Task: estimate the r2SCAN+D3(BJ) result for rhombohedral tungsten disulfide (at 1.5 GPa).
Answer: lowest Γ-point phonon frequency excluding acoustic modes (imaginary reported as negative) 303.4 cm^-1, mean κ_lat (T = 300 K) 133.6 W/m·K, κ_lat ⊥ c at 300 K 197.1 W/m·K, κph ∥ c at 300 K 6.460 W/m·K and directionally averaged lattice thermal conductivity at 300 K without isotope scattering 187.3 W/m·K
Measurements on WS2 (P63/mmc) at ambient pressure find a thermal conductivity of 53 W/(m K) (bilayer), a thermal conductivity of 124 W/(m K) (in the basal plane, 295 K) and a thermal conductivity of 2.9 W/(m K) (along c, 295 K, frequency-domain thermoreflectance).